First-principles data

crystal & symmetry & system & method & remark & atomic volume [A^3/atom] & measured \\
\hline
NbMoS$_4$ & R3m & 1:1 superlattice & rVV10 & - & 19 & - \\
Hf$_3$Zr$_3$Pt$_4$Ni$_2$ & P-1 & 2:2 superlattice & SevenNet-l3i5 (machine-learned potential) & - & 18 & - \\
Mg$_4$S$_2$SeTe & P-4m2 & - & AM05 & - & 27 & - \\
Ta5Mn & Cmmm & - & r2SCAN meta-GGA & - & 17 & - \\
Cd$_4$CoCu$_3$ & P4/mmm & - & r2SCAN meta-GGA & doubtful & 16 & - \\
Y$_4$AgAuMg$_2$ & P4/mmm & 1:1 superlattice & r2SCAN meta-GGA & - & 25 & - \\
LuScH2Br4 & P-6m2 & 1 + 1 superlattice & rev-vdW-DF2 & - & 20 & - \\
BaSrO$_2$ & P-6m2 & 3:3 superlattice & rigid-ion Morse (force field) & - & 19 & - \\
TiTaMo4 & F-43m & - & DFT (PBEsol) & - & 17 & - \\
Fe2Co2PtNi & P6mm & 1 + 1 superlattice & EAM (force field) & - & 11 & - \\
MnFe2 & Fmmm & - & MEAM (force field) & - & 12 & - \\
RbCs$_2$Cu$_3$P$_2$ & R-3m & - & r2SCAN meta-GGA & - & 28 & - \\
HfMoTa$_2$O$_8$ & P2/m & 2:2 superlattice & rev-vdW-DF2 & - & 13 & - \\
MnRhCoGa & F-43m & - & SOGGA & - & 12 & - \\
FeRuN$_4$ & P2/m & 1:1 superlattice & HSE06 hybrid DFT & - & 8 & - \\
cubic Laves phase NbCr$_2$ & - & - & r2SCAN meta-GGA & - & 14 & volume = 14.13 Å³/atom (diffraction) \\
Ca$_2$ZrSiO$_6$ & P4/mmm & 1:1 superlattice & rigid-ion Morse (force field) & - & 12 & - \\
Ir$_2$SiGeP$_2$ & Pm & 1:1 superlattice & mBEEF & doubtful: the cell isn't fully relaxed & 15 & - \\
CoNiSi$_2$ & P2$_1$/m & 2:2 superlattice & PET-OMat-S (machine-learned potential) & - & 11 & - \\
La$_4$MgAgPb$_2$ & P4/mmm & 3:3 superlattice & r2SCAN meta-GGA & - & 31 & - \\
NdPt2Si2 & I4/mmm & - & mBEEF & - & 17 & - \\
SnPbSb$_2$O$_4$ICl & Cm & 2:2 superlattice & MS2 & - & 20 & - \\
LuScNi2Al4 & Amm2 & 1 + 1 superlattice & DFT (PBEsol) & - & 16 & - \\
Ag$_5$Sn & Cmmm & - & DFT (PBEsol) & - & 18 & - \\